{"formula": "SrTiO3", "sg": "Amm2, #38", "xc": "GW (G₀W₀@PBE)", "theoretical E_g [eV]": 3.57, "measured": "SrTiO3 (cubic perovskite, Pm-3m): band gap = 3.2 eV"}
{"formula": "Cs2SiF6", "sg": "Fm-3m, #225", "xc": "RPBE", "atomic volume [Å^3/atom]": 23.2, "measured": "volume = 19.52 Å³/atom (diffraction)"}
{"formula": "ordered Mo0.375W0.625N", "sg": "C2/m, #12", "xc": "TPSS", "electronic density of states near the Fermi level (within about 0.4 eV) [states/eV per atom]": 0.426}
{"formula": "K2TaNbO6", "sg": "Pm, #6", "case": "-2.25% equibiaxial strain in (001), other strain components zero", "xc": "PET-MAD-S 1.6 (machine-learned potential)", "lowest optical phonon frequency at Γ (imaginary shown as negative) [cm-1]": 77.38}
{"formula": "NaFeS2O8", "sg": "C2/m, #12", "xc": "DFT (PBEsol)", "avg. NN distance at the Na site (2 neighbors) [angstrom]": 2.381}
{"formula": "NbSi2C2Sn", "sg": "P3m1, #156", "xc": "DFT (PBEsol)", "heat of formation [eV atom⁻¹]": 0.41}
{"formula": "Co2InSb", "sg": "P21", "case": "+0.75% uniaxial strain along [001]", "xc": "DFT (r2SCAN)", "lattice parameter a [angstrom]": 4.952, "lattice constant b [angstrom]": 4.937, "unit-cell edge length c [angstrom]": 5.055, "calculated density [g/cm3]": 9.545, "average nearest-neighbor distance ⟨d_NN⟩ [angstrom]": 2.524, "smallest first-neighbour distance of cobalt [angstrom]": 2.494}
{"formula": "ZnS", "sg": "P63/mmc, #194", "xc": "DFT-LDA", "remark": "doubtful: it includes the strain energy of another functional's geometry", "relative total energy (Cm phase taken as zero) [meV per atom]": 298.2}